Calculated properties

According to PBEsol, chalcopyrite CuInS2 (+3% (001) biaxial strain) has a volume of 21.1 Å3/atom. As measured, unstrained CuInS2 (I-42d) has a volume of 21.22 Å³/atom (diffraction).

At the r2SCAN level, ScMnRuSi2 in #119 shows a volume of 15.3 Å3/atom.